Task: estimate the HSE result for trigonal AuAgCl6 (P312) (+0.75% biaxial strain in the (0001) plane).
Answer: a-axis lattice constant 6.296 Å, lattice constant c 5.863 Å, mass per unit volume 4.271 g/cm3, mean distance to the closest neighbouring atom 2.387 Å, shortest bond length from Cl to its first coordination sphere 2.337 Å and longest Cl bond length in the first coordination shell 2.736 Å

Task: estimate the r²SCAN result for monoclinic Cs4PtO4 (C2/m).
Answer: a-axis lattice constant 10.29 Å, lattice parameter b 6.713 Å, lattice constant c 6.678 Å, mass per unit volume 5.974 g/cm3, mean distance to the closest neighbouring atom 2.392 Å and lattice parameter β (conventional cell) 107.6 degrees

Task: estimate the r²SCAN result for tetragonal Ag2CuAlSe4 (I-4).
Answer: a-axis lattice constant 5.829 Å, lattice constant c 11.18 Å, mass per unit volume 5.441 g/cm3, mean distance to the closest neighbouring atom 2.438 Å, shortest bond length from Ag to its first coordination sphere 2.600 Å and longest Ag bond length in the first coordination shell 2.602 Å

Task: estimate the HSE result for tetragonal Mg3Hg2Se5 (I-4m2) (+0.75% biaxial strain in the (001) plane).
Answer: a-axis lattice constant 4.318 Å, lattice constant c 29.68 Å, mass per unit volume 5.216 g/cm3, mean distance to the closest neighbouring atom 2.610 Å, shortest bond length from Se to its first coordination sphere 2.580 Å and longest Se bond length in the first coordination shell 2.673 Å

Task: estimate the HSE06+D3 result for hexagonal N (nitrogen) (P6_3/mmc) (at 1 GPa).
Answer: a-axis lattice constant 3.466 Å, mass per unit volume 1.257 g/cm3, mean distance to the closest neighbouring atom 1.102 Å, shortest bond length from N to its first coordination sphere 1.102 Å, longest N bond length in the first coordination shell 1.102 Å and volume change -14.43 %
In experiments on N (hexagonal, P63/mmc) at ambient pressure, a = 4.04 Å. In experiments on N2 (hexagonal, P63/mmc) at ambient pressure, the density is 0.987 g/cm³ (40 K, X-ray).

Q: What does r²SCAN give for monoclinic Pb4SSe2Te (C2/m) (+1.5% biaxial strain in the (001) plane)?
A: The a-axis lattice constant is 14.81 Å, the lattice parameter b is 4.462 Å, the lattice constant c is 7.493 Å, the mass per unit volume is 7.787 g/cm3, the mean distance to the closest neighbouring atom is 3.082 Å and the shortest bond length from S to its first coordination sphere is 3.056 Å.

Q: What does GGA-PBEsol give for monoclinic CuNiO2 (C2/m) (spins parallel)?
A: The a-axis lattice constant is 5.279 Å, the lattice parameter b is 2.812 Å, the lattice constant c is 5.471 Å, the mass per unit volume is 6.895 g/cm3 and the mean distance to the closest neighbouring atom is 1.974 Å.

Task: estimate the r2SCAN+D3(BJ) result for Hf2NbS3Te3 (P3m1) (-3% biaxial strain in the (0001) plane).
Answer: a-axis lattice constant 3.570 Å, lattice constant c 19.40 Å, mass per unit volume 7.202 g/cm3, mean distance to the closest neighbouring atom 2.647 Å, shortest bond length from Nb to its first coordination sphere 2.484 Å and longest Nb bond length in the first coordination shell 2.484 Å

Q: What does HSE give for triclinic Cu2Ga4S6IBr (P1)?
A: The a-axis lattice constant is 6.599 Å, the lattice parameter b is 7.434 Å, the lattice constant c is 7.712 Å, the mass per unit volume is 4.255 g/cm3, the mean distance to the closest neighbouring atom is 2.305 Å and the shortest bond length from Ga to its first coordination sphere is 2.270 Å.

Q: What does r2SCAN+D3(BJ) give for triclinic Sb4O2S2TeSe (P1)?
A: The a-axis lattice constant is 4.094 Å, the lattice parameter b is 6.108 Å, the lattice constant c is 10.37 Å, the mass per unit volume is 5.521 g/cm3 and the mean distance to the closest neighbouring atom is 2.331 Å.

Task: estimate the r²SCAN result for orthorhombic Ti3TaC3 (Cmcm) (+0.8% biaxial strain in the (010) plane).
Answer: a-axis lattice constant 8.781 Å, lattice parameter b 8.587 Å, lattice constant c 4.361 Å, mass per unit volume 7.283 g/cm3, mean distance to the closest neighbouring atom 2.116 Å and shortest bond length from Ta to its first coordination sphere 2.158 Å

Task: estimate the HSE06+D3 result for triclinic C6H16O14 (P-1) (at 8 GPa).
Answer: a-axis lattice constant 5.862 Å, lattice parameter b 6.324 Å, lattice constant c 6.864 Å, mass per unit volume 2.341 g/cm3, mean distance to the closest neighbouring atom 1.052 Å and shortest bond length from H to its first coordination sphere 0.972 Å

Q: What does GGA-PBEsol give for V2AgO6 (P-1) (at 8 GPa)?
A: The a-axis lattice constant is 3.548 Å, the lattice parameter b is 4.909 Å, the lattice constant c is 6.425 Å, the mass per unit volume is 5.287 g/cm3, the mean distance to the closest neighbouring atom is 1.758 Å and the shortest bond length from O to its first coordination sphere is 1.670 Å.

Q: What does r²SCAN give for tetragonal Sr5Mn5O13 (P4/m) (remark: not the ground state)?
A: The a-axis lattice constant is 8.623 Å, the lattice constant c is 3.812 Å, the mass per unit volume is 5.394 g/cm3 and the mean distance to the closest neighbouring atom is 2.061 Å.
Experimentally, Sr5Mn5O13 (P4/m) has a = 8.615, c = 3.81 Å (293 K, diffraction).

Task: estimate the r²SCAN result for monoclinic TaAlSi (P2_1/m).
Answer: a-axis lattice constant 8.676 Å, lattice parameter b 3.638 Å, lattice constant c 11.69 Å, mass per unit volume 8.499 g/cm3, mean distance to the closest neighbouring atom 2.591 Å and lattice parameter β (conventional cell) 90.33 degrees

Task: estimate the GGA-PBEsol result for orthorhombic MgZnV2O6 (Amm2) (spins parallel).
Answer: a-axis lattice constant 5.204 Å, lattice parameter b 5.254 Å, lattice constant c 10.15 Å, mass per unit volume 3.440 g/cm3 and mean distance to the closest neighbouring atom 1.819 Å

Q: What does GGA-PBEsol give for tetragonal FeCoPd6 (P4/mmm) (at 2.5 GPa)?
A: The a-axis lattice constant is 3.796 Å, the lattice constant c is 7.605 Å, the mass per unit volume is 11.41 g/cm3, the mean distance to the closest neighbouring atom is 2.684 Å, the shortest bond length from Co to its first coordination sphere is 2.684 Å and the longest Co bond length in the first coordination shell is 2.684 Å.

Task: estimate the r²SCAN result for trigonal W3VMn8 (P3m1) (+1.2% biaxial strain in the (0001) plane).
Answer: a-axis lattice constant 4.722 Å, lattice constant c 7.561 Å, mass per unit volume 11.85 g/cm3, mean distance to the closest neighbouring atom 2.429 Å, shortest bond length from Mn to its first coordination sphere 2.260 Å and longest Mn bond length in the first coordination shell 2.760 Å

Q: What does r²SCAN give for orthorhombic Fe3Co (Immm) (+3% biaxial strain in the (010) plane)?
A: The a-axis lattice constant is 2.917 Å, the lattice parameter b is 3.930 Å, the lattice constant c is 8.329 Å, the mass per unit volume is 7.877 g/cm3, the mean distance to the closest neighbouring atom is 2.448 Å and the shortest bond length from Fe to its first coordination sphere is 2.447 Å.

Q: What does r²SCAN give for monoclinic C13H11Br2N2Sb (Cm) (remark: doubtful: two programs disagree under PBEsol)?
A: The a-axis lattice constant is 8.018 Å and the lattice constant c is 5.747 Å.
Measurements on it find a = 7.781, b = 16.546, c = 5.573 Å (single crystal, 120 K, single-crystal X-ray diffraction, on the paper's own axes).

Task: estimate the r²SCAN result for Ti3Co2Cu (P4/mmm).
Answer: a-axis lattice constant 2.969 Å, lattice constant c 9.049 Å, mass per unit volume 6.766 g/cm3 and mean distance to the closest neighbouring atom 2.571 Å

Task: estimate the r²SCAN result for monoclinic Ti3Te4 (C2/m) (at 4.5 GPa).
Answer: a-axis lattice constant 14.15 Å, lattice parameter b 3.749 Å, lattice constant c 6.937 Å, mass per unit volume 6.795 g/cm3, mean distance to the closest neighbouring atom 2.723 Å and shortest bond length from Ti to its first coordination sphere 2.692 Å

Q: What does r2SCAN+rVV10 give for orthorhombic AlBN2 (Pmma)?
A: The a-axis lattice constant is 6.767 Å, the lattice parameter b is 2.743 Å, the lattice constant c is 4.988 Å, the mass per unit volume is 2.360 g/cm3 and the mean distance to the closest neighbouring atom is 1.535 Å.

Q: What does r²SCAN give for tetragonal RbGaHf2O6 (P4/mmm) (+1.5% biaxial strain in the (110) plane)?
A: The a-axis lattice constant is 5.989 Å, the lattice constant c is 4.104 Å, the mass per unit volume is 6.862 g/cm3, the mean distance to the closest neighbouring atom is 2.077 Å, the shortest bond length from Ga to its first coordination sphere is 1.905 Å and the longest Ga bond length in the first coordination shell is 1.926 Å.

Task: estimate the r²SCAN result for orthorhombic YNiCu (Pmma) (+1% biaxial strain in the (100) plane).
Answer: a-axis lattice constant 3.975 Å, lattice parameter b 3.739 Å, lattice constant c 7.191 Å, mass per unit volume 6.561 g/cm3, mean distance to the closest neighbouring atom 2.535 Å and shortest bond length from Y to its first coordination sphere 2.938 Å

Q: What does r2SCAN+D3(BJ) give for 2H-niobium diselenide (+3% uniaxial strain along [1-100])?
A: The a-axis lattice constant is 3.530 Å, the lattice constant c is 12.84 Å, the mass per unit volume is 6.136 g/cm3, the mean distance to the closest neighbouring atom is 2.599 Å, the shortest bond length from Se to its first coordination sphere is 2.599 Å and the longest Se bond length in the first coordination shell is 2.622 Å.
Measurements on unstrained NbSe2 (2H, P63/mmc) find a density of 6.3 g/cm³. Measurements on unstrained NbSe2 (P63/mmc) find a = 3.446, c = 12.554 Å (powder X-ray diffraction).

Task: estimate the r²SCAN result for orthorhombic Hg3ZnSe2Te2 (Pmm2).
Answer: a-axis lattice constant 4.401 Å, lattice parameter b 8.887 Å, lattice constant c 6.255 Å, mass per unit volume 7.332 g/cm3 and mean distance to the closest neighbouring atom 2.640 Å

Task: estimate the r²SCAN result for trigonal Zr6N (P-31m).
Answer: a-axis lattice constant 5.685 Å, lattice constant c 5.181 Å, mass per unit volume 6.429 g/cm3, mean distance to the closest neighbouring atom 2.258 Å, shortest bond length from Zr to its first coordination sphere 2.258 Å and longest Zr bond length in the first coordination shell 2.258 Å

Task: estimate the r²SCAN result for rhombohedral AgInSeTe (R3m) (+2.4% biaxial strain in the (0001) plane).
Answer: a-axis lattice constant 4.590 Å, lattice constant c 21.12 Å, mass per unit volume 5.549 g/cm3, mean distance to the closest neighbouring atom 2.742 Å, shortest bond length from Te to its first coordination sphere 2.717 Å and longest Te bond length in the first coordination shell 2.751 Å

Task: estimate the HSE result for monoclinic CaCdV2O7 (C2).
Answer: a-axis lattice constant 7.154 Å, lattice parameter b 9.179 Å, lattice constant c 4.970 Å, mass per unit volume 3.824 g/cm3, mean distance to the closest neighbouring atom 1.800 Å and lattice parameter β (conventional cell) 102.8 degrees

Q: What does r²SCAN give for rhombohedral Ge5S2SeTe2 (R-3m)?
A: The a-axis lattice constant is 4.019 Å, the lattice constant c is 48.91 Å, the mass per unit volume is 5.545 g/cm3 and the mean distance to the closest neighbouring atom is 2.806 Å.

Q: What does r2SCAN+D3(BJ) give for TaW2ReS8 (Cm)?
A: The a-axis lattice constant is 24.66 Å, the lattice parameter b is 3.236 Å, the lattice constant c is 5.550 Å, the mass per unit volume is 7.627 g/cm3, the mean distance to the closest neighbouring atom is 2.403 Å and the lattice parameter β (conventional cell) is 103.0 degrees.